Calculated properties

NaCuO2 [Cmcm] | r²SCAN | V/N 12.9 A^3/atom [experimental value: NaCuO2 (C2/m): volume = 11.45 Å³/atom (diffraction)]
Pt2Mo-type MoNi2 [Immm] | r²SCAN | V/N 12.0 A^3/atom
tetragonal SnF2 | HSE06+D3 | V/N 18.1 A^3/atom [experimental value: SnF2 (P212121): volume = 18.11 Å³/atom (diffraction)]
niobium rhenium silicide NbReSi4 [Cmmm] | r²SCAN | V/N 13.6 A^3/atom
AcAl2Ge2 [I4/mmm] | r²SCAN | V/N 22.0 A^3/atom
AgS2Cl6 [P-1] | r2SCAN+rVV10 | V/N 25.1 A^3/atom
WOsB [Pnma] | GGA-PBE | V/N 12.1 A^3/atom
potassium cadmium scandium telluride KCdScTe3 [R3m] | HSE | V/N 33.6 A^3/atom